Simulation summary

[HSE06+D3(BJ)] V2Se (space group No. 129), with the lattice vectors of Ta2Se: N(E) within ~0.2 eV of E_F = 0.630 states/eV per atom
[rSCAN] Al2C3 (space group No. 12), with the lattice vectors of Mg2C3: N(E) within ~0.2 eV of E_F = 0.288 states/eV per atom
[DFT-HSE06] ZrGa2 (space group P6/mmm): N(E) within ~0.2 eV of E_F = 0.163 states/eV per atom
[vdW-DF3-opt1] V6Al2C (space group No. 71): N(E) within ~0.2 eV of E_F = 0.685 states/eV per atom
[DFT-PBEsol] CaCu5 (space group No. 216): N(E) within ~0.2 eV of E_F = 0.518 states/eV per atom, direction-averaged Drude plasma frequency = 4.855 eV
[DFT-r2SCAN] ruthenium oxide (RuO2) (space group No. 136), -2.25% biaxial (001) strain at constant perpendicular cell length: N(E) within ~0.2 eV of E_F = 0.470 states/eV per atom, energy relative to the unstrained structure = 20.71 meV atom⁻¹, average in-plane stress (tensile positive) = -14.98 GPa
[DFT-r2SCAN] AuAg (space group R-3m): N(E) within ~0.2 eV of E_F = 0.260 states/eV per atom, avg. Fermi velocity v_F = 14.21 10⁵ m/s, direction-averaged Drude plasma frequency = 8.967 eV, ħω_p,ab = 9.194 eV, unscreened plasma frequency along c = 8.493 eV, bulk resistivity × MFP, directional mean = 8.761 10⁻¹⁶ Ω m² [lab value: Au0.5Ag0.5 (alloy, Fm-3m): plasma energy = 9.02 eV (film, Drude term of a Drude plus two-critical-point model)]
[DFT-HSE06] LaY2Cu (space group No. 123): N(E) within ~0.2 eV of E_F = 0.948 states/eV per atom, avg. Fermi velocity v_F = 3.670 10⁵ m/s
[DFT (LDA)] TiNb2Mo3 (space group No. 65): N(E) within ~0.2 eV of E_F = 1.062 states/eV per atom
[AM05] PdNiGe (space group No. 129): N(E) within ~0.2 eV of E_F = 0.165 states/eV per atom
[DFT-PBEsol] MgLaCu2 (space group No. 166): N(E) within ~0.2 eV of E_F = 0.703 states/eV per atom, avg. Fermi velocity v_F = 4.570 10⁵ m/s, direction-averaged Drude plasma frequency = 4.873 eV, ħω_p,ab = 5.504 eV, bulk resistivity × MFP, directional mean = 11.36 10⁻¹⁶ Ω m², in-plane ρλ product = 9.035 10⁻¹⁶ Ω m²
[DFT (LDA)] InB4Sb5 (space group No. 44): N(E) within ~0.2 eV of E_F = 0.112 states/eV per atom
[DFT-HSE06] CaIrRuGe2 (space group No. 119), with the lattice vectors of CaCoRuGe2: N(E) within ~0.2 eV of E_F = 0.373 states/eV per atom
[DFT-HSE06] YAu2Tl (space group No. 225): N(E) within ~0.2 eV of E_F = 0.345 states/eV per atom, avg. Fermi velocity v_F = 10.01 10⁵ m/s, isotropic shear modulus μ (Hill approximation) = 19.96 GPa, Young's modulus (Voigt–Reuss–Hill average) = 55.46 GPa, elastic stiffness coefficient c11 = 95.52 GPa, elastic stiffness coefficient c12 = 77.93 GPa
[DFT (LDA)] CuAl2-type In2Cu, +4.5% [001]/[100] shear strain: N(E) within ~0.2 eV of E_F = 0.351 states/eV per atom, energy relative to the unstrained structure = 2.899 meV atom⁻¹, shear stress τ = 1.230 GPa
[TPSS] B2 TiRu: N(E) within ~0.2 eV of E_F = 0.252 states/eV per atom, avg. Fermi velocity v_F = 7.240 10⁵ m/s
[DFT (LDA)] ZrCuGaAl (space group Pmmm): N(E) within ~0.2 eV of E_F = 0.361 states/eV per atom, avg. Fermi velocity v_F = 5.694 10⁵ m/s
[DFT-r2SCAN] Co4Cu5 (space group I4/mmm), on the lattice of Co4Pt5: N(E) within ~0.2 eV of E_F = 0.590 states/eV per atom, electron spin polarization in an energy window around E_F = -48.72 %, highest spin magnetic moment among all atomic sites = 2.079 μB
[TM] LaEuPo2 (space group P4/mmm), +0.75% shear strain between [001] and [100]: N(E) within ~0.2 eV of E_F = 0.512 states/eV per atom, avg. Fermi velocity v_F = 5.353 10⁵ m/s, electron spin polarization in an energy window around E_F = 21.41 %, highest spin magnetic moment among all atomic sites = 6.526 μB, energy relative to the unstrained structure = 0.071 meV atom⁻¹, shear stress τ = 0.074 GPa
[DFT-PBEsol] CuBiOTe (space group No. 129), [100] axis strained uniaxially by -1.5%: N(E) within ~0.2 eV of E_F = 0.100 states/eV per atom, energy relative to the unstrained structure = 1.327 meV atom⁻¹, stress along the uniaxial loading direction (positive for tension) = -1.471 GPa
[v2-sregTM] YAg5Sb (space group No. 123): N(E) within ~0.2 eV of E_F = 0.522 states/eV per atom
[AM05] HfTiSi (space group P4/nmm): N(E) within ~0.2 eV of E_F = 0.814 states/eV per atom
[DFT-HSE06] Rh2In3 (space group No. 164), uniaxial strain ∥ [0001]: -2.4%, transverse dimensions constant: N(E) within ~0.2 eV of E_F = 0.527 states/eV per atom, energy relative to the unstrained structure = 8.847 meV atom⁻¹, stress along the uniaxial loading direction (positive for tension) = -6.287 GPa
[TM] ZrRuPdGa (space group No. 119): N(E) within ~0.2 eV of E_F = 0.299 states/eV per atom, avg. Fermi velocity v_F = 6.306 10⁵ m/s
[DFT-r2SCAN] Nb4Ni (space group No. 69), under an applied pressure of 4 GPa: N(E) within ~0.2 eV of E_F = 0.947 states/eV per atom
[r2SCAN+SOC] Ag3CuIn2 (space group No. 6), +2.25% [001]/[010] shear strain: N(E) within ~0.2 eV of E_F = 0.257 states/eV per atom, energy relative to the unstrained structure = 1.060 meV atom⁻¹, shear stress τ = 0.761 GPa
[DFT-HSE06] SrMgPt2Al (space group I-4m2), on the lattice of CaMgPt2Al: N(E) within ~0.2 eV of E_F = 0.334 states/eV per atom
[r2SCAN+rVV10] AgBPbO4 (space group No. 82), with the lattice vectors of AgBGeO4: N(E) within ~0.2 eV of E_F = 0.219 states/eV per atom
[rev-vdW-DF2] ordered Ag2ZnIn0.5Ga0.5 (space group No. 65): N(E) within ~0.2 eV of E_F = 0.291 states/eV per atom
[DFT-r2SCAN] ordered Hf0.75Zr0.25 (space group No. 221): N(E) within ~0.2 eV of E_F = 1.403 states/eV per atom, avg. Fermi velocity v_F = 4.034 10⁵ m/s, direction-averaged Drude plasma frequency = 5.805 eV, bulk resistivity × MFP, directional mean = 7.065 10⁻¹⁶ Ω m²
[HISS] Ni3Ga (space group I4/mmm): N(E) within ~0.2 eV of E_F = 0.440 states/eV per atom, avg. Fermi velocity v_F = 5.087 10⁵ m/s
[HSE12s] SbTe2 (space group No. 12), with the lattice vectors of AsTe2: N(E) within ~0.2 eV of E_F = 0.372 states/eV per atom